Simulation summary

SCAN gives BiPO4 [Cmcm, No. 63] a calculated VBM–CBM gap of 4.13 eV. Measurements on BiPO4 (P21/c) find a band gap of 4.49 eV (powder, diffuse reflectance).
PBE0@PBE gives a two-dimensional (2D) nanosheet of ordered AlSe0.5S0.5 [R3m, No. 160] (1-layer-thick film) a calculated VBM–CBM gap of 3.51 eV.
r2SCAN+D3(BJ) gives Ga3BNP3 [Amm2, No. 38] (remark: doubtful: so small a gap may close between the k-points) a calculated VBM–CBM gap of 0.09 eV.
HSE06 gives a two-dimensional (2D) nanosheet of ordered InTe0.5S0.5 a calculated VBM–CBM gap of 1.62 eV.
PBE0@PBE gives the (101) surface of HfSnO4 [I41/amd] (9.7 Å film) a calculated VBM–CBM gap of 4.37 eV.
PBE gives the (001) surface of ZnTa2O6 [C2] (5.8 Å film) a calculated VBM–CBM gap of 3.81 eV. Experiment gives bulk ZnTa2O6 (Pbcn) a band gap of 4.36 eV.
PBE+D3(BJ) predicts that a sheet of InNbP2Br2 [Pm] (1 layer) has a calculated VBM–CBM gap of 0.42 eV.
r²SCAN predicts that the (11-20) surface of MgZnO2 [P3m1] (6.5 Å film) has a calculated VBM–CBM gap of 2.74 eV. As measured, Mg0.5Zn0.5O (alloy) has a band gap of 4.5 eV (film, metastable solid solution).
HSE06@PBE predicts that a (110)-oriented slab of InSb (around 9 Å in thickness) has a calculated VBM–CBM gap of 1.21 eV.
PBEsol+U predicts that tausonite (SrTiO3) has a calculated VBM–CBM gap of 2.23 eV. In the lab, SrTiO3 (Pm-3m) shows a band gap of 3.25 eV (cubic perovskite).
LDA predicts that a sheet of CuSe [Pmmn] (3 layers) has a calculated VBM–CBM gap of 0.00 eV.
PW91 gives ordered Si0.5Ge0.5C7 [Imm2, No. 44] a calculated VBM–CBM gap of 1.59 eV.